First-principles data

Crystal & Space group & Case & Theory & Remark & Result & experiment \\
\hline
trigonal Ba$_3$SrGe$_2$O$_6$ & P$\bar{3}$m1 & on the lattice of Ba3SrSn2O6 & DFT-HSE06 & - & calculated smallest direct gap 3.259 eV & - \\
SnGaSiN3 & Cc & - & MS2 & - & calculated smallest direct gap 2.100 eV & - \\
Pb2Sn2HgS5 & Cm & +0.5% biaxial strain in the (001) plane & DFT-r2SCAN & - & calculated smallest direct gap 0.809 eV & - \\
hexagonal AlB$_5$N$_5$As & P$\bar{6}$m2 & - & rev-vdW-DF2 & doubtful: two programs disagree under rev-vdW-DF2 & calculated smallest direct gap 0.537 eV & - \\
cubic Cs$_3$ScBr$_6$ & Fm$\bar{3}$m & - & DFT-HSE06 & - & calculated smallest direct gap 4.808 eV & - \\
monoclinic Sr$_2$Zr$_3$O$_8$ & C2/m & - & evGW@r2SCAN & - & calculated smallest direct gap 6.868 eV & - \\
Al3GaSe6 & Cm & +3% biaxial strain in the (001) plane & HSEsol & - & calculated smallest direct gap 2.967 eV & - \\
Ga6AlN2As5 & Cm & -3.6% uniaxial strain along [010], other dimensions held & DFT-HSE06 & - & calculated smallest direct gap 0.751 eV; energy relative to the unstrained cell 14.17 meV/atom; uniaxial stress, positive in tension -6.799 GPa & - \\
TlI-type tin monosulfide & - & +1% biaxial strain in the (001) plane & DFT-HSE06 & - & calculated smallest direct gap 1.226 eV; energy relative to the unstrained cell 0.756 meV/atom; mean in-plane stress, positive in tension 0.508 GPa & unstrained SnS (alpha-SnS, orthorhombic Pnma): smallest direct gap = 1.39 eV (single crystal, 27 K, spectroscopic ellipsometry) \\
zincblende magnesium selenide & - & - & HISS+SOC & - & calculated smallest direct gap 3.931 eV; hole mass (harmonic mean over directions) 0.534 m_e & band gap = 4.05 eV (zinc blende, 300 K) \\
Mo2S3Te & - & sheet & DFT-HSE06 & - & calculated smallest direct gap 2.027 eV & - \\
Na2LiSbS4 & I-4 & - & TASK & - & calculated smallest direct gap 3.008 eV & - \\
orthorhombic AuAlO$_2$ & Pna2$_1$ & - & M08-SO & - & calculated smallest direct gap 6.048 eV & - \\
monoclinic C$_8$H$_8$Br$_4$ & P2$_1$/c & +2.25% biaxial strain in the (001) plane, other dimensions held & TPSSh & - & calculated smallest direct gap 4.378 eV & - \\
PbZn5S4Te2 & R3 & - & evGW0@r2SCAN & - & calculated smallest direct gap 3.315 eV; median energy of the optical transitions 6.246 eV & - \\
InGeP & P3m1 & +0.75% biaxial strain in the (0001) plane & DFT-HSE06 & - & calculated smallest direct gap 0.654 eV; energy relative to the unstrained cell 1.733 meV/atom; mean in-plane stress, positive in tension 1.069 GPa & - \\
lithium nitrate & No. 167 & - & GW (G₀W₀@PBE) & - & calculated smallest direct gap 7.182 eV & - \\
orthorhombic ScSiNO$_2$ & Imma & - & DFT-HSE06 & - & calculated smallest direct gap 2.885 eV & - \\
C10H4N2S2 & P-1 & - & DD-r2SCANH & - & calculated smallest direct gap 4.057 eV & - \\
WSe2 & P-6m2 & at 4 GPa & evGW@r2SCAN & - & calculated smallest direct gap 2.463 eV & WSe2 (P63/mmc) at ambient pressure: smallest direct gap = 1.62 eV (spectroscopic ellipsometry) \\
rhombohedral Cd$_3$MgSe$_4$ & R3m & - & DD-PBE0 & - & calculated smallest direct gap 1.942 eV & - \\
tetragonal GaAl$_4$P$_5$ & I$\bar{4}$m2 & - & DSH & - & calculated smallest direct gap 2.647 eV & - \\
tetragonal Zn$_2$TiO$_4$ (zinc orthotitanate) & P4$_3$22 & +1.5% biaxial strain in the (001) plane & DSH & - & calculated smallest direct gap 5.410 eV & unstrained Zn2TiO4 (cubic inverse spinel, Fd-3m): optical gap = 3.44 eV (direct Tauc plot, phase assigned within multiphase powder, diffuse reflectance Tauc plot) \\
rhombohedral PbZnTe$_2$ & R3m & +2% biaxial strain in the (0001) plane, other dimensions held & DD-r2SCANH & - & calculated smallest direct gap 1.304 eV & - \\
Sn2PtS6 & P-3m1 & - & DD-RSH-CAM & - & calculated smallest direct gap 2.355 eV & - \\
monoclinic Mg$_2$PbZnTe$_4$ & Pm & +1% uniaxial strain along [100] & TPSSh & - & calculated smallest direct gap 2.055 eV; median energy of the optical transitions 4.675 eV & - \\
orthorhombic Rb$_4$Mg$_2$SnSi & Amm2 & on the lattice of Cs4Mg2SnSi & evGW@r2SCAN & - & calculated smallest direct gap 0.667 eV & - \\
hexagonal SiS$_2$ (silicon disulfide) & P6$_3$22 & - & r2SCAN+rVV10 & - & calculated smallest direct gap 2.139 eV & - \\
monoclinic NaLiV$_2$Se$_3$S & C2/m & +3% biaxial strain in the (001) plane, other dimensions held & DFT-HSE06 & - & calculated smallest direct gap 0.651 eV; energy relative to the unstrained cell 15.44 meV/atom; mean in-plane stress, positive in tension 4.511 GPa & - \\
Ca3Ti2O7 & Cmc21 & -0.75% biaxial strain in the (001) plane & DFT-r2SCAN & - & calculated smallest direct gap 2.941 eV & unstrained Ca3Ti2O7 (Cmc21): band gap = 3.94 eV (single crystal, 300 K, optical absorption) \\
orthorhombic Cu$_2$SnS$_2$Te & Imm2 & - & DFT-r2SCAN & doubtful: the gap is so narrow that the bands may be crossed or inverted & calculated smallest direct gap 0.129 eV & - \\
orthorhombic SrPb$_2$Se$_3$ & Immm & - & LDA (VWN) & - & calculated smallest direct gap 1.325 eV & - \\